DFT results

PBE0 predicts that triclinic Ca4HfTi3Si4O20 [P-1, triclinic] has an average volume per atom of 11.8 Å^3/atom.
r2SCAN+rVV10 predicts that cubic Nb6SnTe [Pm-3, cubic] has a formation energy from the elements of -0.30 eV atom⁻¹.
r2SCAN predicts that rhombohedral ScIr3Si7 [R-3c, rhombohedral] has an incompressibility of 195 GPa.
r2SCAN predicts that the (210) surface of HgS2 [Pa-3] has a surface formation energy of 0.27 J/m2.
r2SCAN gives hexagonal MoReOs6 [P-6m2, hexagonal] a formation energy from the elements of -0.07 eV atom⁻¹.
HSE06 gives orthorhombic BeIn2S4 [Pnma, orthorhombic] a theoretical band gap of 2.09 eV.
r2SCAN gives monoclinic Y2Zr4O11 [Cm, monoclinic] a theoretical band gap of 4.50 eV.
HSE06 gives orthorhombic GeS [Pnma] a theoretical band gap of 1.06 eV. Experimentally, it has a band gap of 1.8 eV (orthorhombic).
r2SCAN gives tetragonal CdSb2O4 [P42/mbc, tetragonal] a theoretical band gap of 3.04 eV.
TASK predicts that GeSi2As3 [Cm] has a TASK-calculated energy separation between the lowest direct gap and the fundamental gap of 0.29 eV.
HSE06 predicts that rutile GeO2 [P42/mnm] has a theoretical band gap of 3.74 eV. Experiment gives it a band gap of 4.68 eV (rutile, 10 K, optical absorption).
r2SCAN gives monoclinic Sr3WO6 [P21/c, monoclinic] an average volume per atom of 14.8 Å^3/atom.